First-principles data

marcasite FeTe2 [Pnnm] was studied in optB86b-vdW, where its calculated electronic band gap equals 0.0 eV. Measurements on it find a band gap of 0.92 eV (thermal gap).

CuPbAsS<sub>3</sub> [Pmn2<sub>1</sub>, orthorhombic] was studied in r2SCAN, corrected for spin-orbit coupling, where its enthalpy of formation equals -0.4 eV atom⁻¹.

hcp Zn [P63/mmc] was studied in revPBE+D3, where its B<sub>0</sub> equals 90 GPa. In experiments on it, the bulk modulus is 70 GPa (hexagonal).

C15 Rh<sub>2</sub>La [Fd-3m, cubic] was studied in DFT (PBE), where its cell volume per atom equals 19 Å³/atom. Measurements on it find a volume of 18.63 Å³/atom (diffraction).